Calculated properties

Within GGA-PBEsol, hexagonal TaNbVN3 (P-6) is found to have a calculated energy band gap of 0.00 eV.
trigonal Sc2Ge2Te5 (P-3m1) (-4.5% uniaxial deformation along [1-100]) was studied in B3LYP, where its calculated energy band gap equals 1.14 eV.
NaAgCl2 (P4/mmm) (+2.4% biaxial strain in the (110) plane, other dimensions held) was studied in GW (G₀W₀@PBE), where its calculated energy band gap equals 2.98 eV.
Experimentally, BN (hexagonal, P63/mmc) has a band gap of 6.4 eV (approximate). w-boron nitride (P6_3mc) was studied in PBE0, where its calculated energy band gap equals 7.33 eV.
trigonal Mg3Zn5O8 (P3m1) was studied in GGA-PBE, where its calculated energy band gap equals 1.29 eV.
GaAlAsSb (R3m) (-2% uniaxial strain along [0001]) was studied in HSE06@PBE, where its calculated energy band gap equals 1.04 eV.
MgZr3 (Pm-3m) was studied in GGA-PBE, where its calculated energy band gap equals 0.00 eV.
Within PBE0, Ga3AlAsSb3 (R3m) is found to have a calculated energy band gap of 1.45 eV.
orthorhombic PbIn2O4 (Ama2) (applied [001]–[010] shear of +2.25%) was studied in GGA-PBEsol, where its calculated energy band gap equals 2.38 eV.
SbVSe4 (P-6m2) (+2% biaxial strain in the (0001) plane) was studied in rSCAN, where its calculated energy band gap equals 0.00 eV.
Measurements on MgTiO3 (geikielite, R-3) at ambient pressure find a band gap of 3.7 eV. Within r²SCAN, cubic perovskite magnesium metatitanate (pressurized to 8 GPa) is found to have a calculated energy band gap of 2.57 eV.
In experiments on Ni3In (P63/mmc), the band gap is 0 eV (a metal, no gap). cubic Ni3In (Pm-3m) was studied in PW91, where its calculated energy band gap equals 0.00 eV.
monoclinic MgZrTa2O8 (Cm) (at the lattice parameters of CdZrTa2O8) was studied in GGA-PBEsol, where its calculated energy band gap equals 3.42 eV.
Within HSE, trigonal Y2InN3 (P-3m1) is found to have a calculated energy band gap of 2.36 eV.
FeNiO2 (P4/mmm) (-2.25% biaxial strain in the (001) plane, other dimensions held) was studied in GGA-PBE, where its calculated energy band gap equals 0.00 eV.
trigonal LiCuB2Si2 (P-3m1) was studied in LDA (VWN), where its calculated energy band gap equals 0.00 eV.